DFT results

Task: estimate the r²SCAN+D3(BJ)-ATM result for Ca2Y4SO7 (space group R3m).
Answer: cell volume per atom 17 Å^3/atom

Task: estimate the r2SCAN result for Mn2CoSn intermetallic (space group #216) ((111) in-plane biaxial strain of +2%).
Answer: cell volume per atom 15 Å^3/atom

Q: What does PBEsol give for platinum cobalt silicide (PtCo2Si2) (space group #127)?
A: The cell volume per atom is 12 Å^3/atom.

Q: What does SCAN give for zincblende AlAs?
A: The cell volume per atom is 23 Å^3/atom.
Experimentally, it has a volume of 22.67 Å³/atom (diffraction).

Task: estimate the HSE06 result for BeCdSeTe (space group Pmm2) (+0.5% biaxial strain in the (100) plane).
Answer: cell volume per atom 25 Å^3/atom

Q: What does SevenNet-0 (machine-learned potential) give for Sn2Pb3S3Se2 (space group #160) (at p = 2 GPa)?
A: The cell volume per atom is 26 Å^3/atom.

Task: estimate the r2SCAN result for ZrIrCu intermetallic (space group #63) (at p = 15 GPa).
Answer: cell volume per atom 15 Å^3/atom

Task: estimate the MACE-MPA-0 (machine-learned potential) result for Pd2AgSn intermetallic (space group #123).
Answer: cell volume per atom 17 Å^3/atom

Q: What does r2SCAN give for Rh2CuAl (space group Fm-3m)?
A: The cell volume per atom is 13 Å^3/atom.

Q: What does rVV10 give for TiSTe (space group #186)?
A: The cell volume per atom is 24 Å^3/atom.

Task: estimate the r2SCAN result for strontium gold nitride (Sr2AuN) (space group #166).
Answer: cell volume per atom 24 Å^3/atom
Experimentally, Sr2AuN (Cmcm) has a volume of 23.61 Å³/atom (diffraction).

Q: What does r2SCAN give for Ag2Cu (space group I4/mmm)?
A: The cell volume per atom is 15 Å^3/atom.

Task: estimate the PET-OMat-S (machine-learned potential) result for Ba2Ga3Sn intermetallic (space group #25).
Answer: cell volume per atom 31 Å^3/atom

Q: What does PBEsol+U give for ramsdellite-type TiO2 (at p = 20 GPa)?
A: The cell volume per atom is 9 Å^3/atom.
Measurements on TiO2 (Pnma) at ambient pressure find a volume of 11.43 Å³/atom (diffraction).

Task: estimate the HSE06 result for Cu2LiSbS4 (space group #121).
Answer: cell volume per atom 20 Å^3/atom

Q: What does PBEsol give for IrPt2Al2 intermetallic (space group #164) (at p = 10 GPa)?
A: The cell volume per atom is 14 Å^3/atom.

Q: What does PET-OMAD-S+D3(BJ) (machine-learned potential) give for SnZnCu2S3Se (space group #1) (+2% uniaxial strain parallel to [010])?
A: The cell volume per atom is 20 Å^3/atom.

Q: What does PET-OMAD-S (machine-learned potential) give for La4AsTe3 (space group Cmmm)?
A: The cell volume per atom is 32 Å^3/atom.

Q: What does r2SCAN give for GeBiF5 (space group C2/c)?
A: The cell volume per atom is 19 Å^3/atom.

Task: estimate the LDA result for BaO4 (space group P2/m).
Answer: cell volume per atom 14 Å^3/atom

Task: estimate the HSE06 result for Sc8CuRuRh2 intermetallic (space group #139).
Answer: cell volume per atom 20 Å^3/atom

Q: What does mBEEF give for MoPt2-type Pt2V?
A: The cell volume per atom is 14 Å^3/atom.
Measurements on it find a volume of 14.39 Å³/atom (diffraction).

Q: What does r2SCAN give for calcium yttrium aluminum oxide (CaY2AlO) (space group #123)?
A: The cell volume per atom is 21 Å^3/atom.

Task: estimate the r2SCAN result for Mg2SrTeO6 (space group #148) (at p = 5 GPa).
Answer: cell volume per atom 12 Å^3/atom